crystal	space group	theory	volume [Å³ per atom]	measured
SnSc15YSi15O56	P1	r²SCAN	9.4	-
MoLaO4	Cmc21	r²SCAN	13.3	-
Mg2HfTiO6	R3	r²SCAN+U	10.8	-
Ni14Nb2Ta2TiTe	I4mm	r²SCAN	12.7	-
Pt2Pd2Co	R-3m	r²SCAN	14.4	-
Ga2MgTeSe3	P1	r²SCAN+rVV10	26.8	-
2H-VS2	-	r²SCAN+rVV10	17.7	-
ZrO2	P21/m	r²SCAN	11.8	ZrO2 (P21/c): volume 11.74 Å³/atom (diffraction)
Heusler AlHfCu2	Fm-3m	r²SCAN	14.6	-
antifluorite K2O	-	r²SCAN+rVV10	21.1	volume 22.22 Å³/atom (diffraction)
BeNiP	F-43m	r²SCAN	11.5	-
Pd2RuCo3	P-3m1	r²SCAN	12.8	-
ZrTe2	P-3c1	r²SCAN+rVV10	32.8	-
Zn2HgLiBS5	P1	r²SCAN+rVV10	18.4	-
CoLi2N	C2/m	r²SCAN	11.5	-
ZnMgAgF5	C2/c	r²SCAN	13.2	-
Al2GeO5	C2/c	r²SCAN	9.0	-
BiPt2Ba4	I-42d	r²SCAN+rVV10	35.5	-
Ag2SiSeS2	Cmc21	r²SCAN	22.6	-
LiTlBaMgP2O12S	P-3	r²SCAN+rVV10	12.2	-
Ba3Ga6O13	C2	r²SCAN	15.5	-
WTaSi	Fmmm	r²SCAN	15.2	-
Mg2InAsTe2	P63mc	r²SCAN+rVV10	31.5	-
SnPt5CsTe2	Cmmm	r²SCAN	23.9	-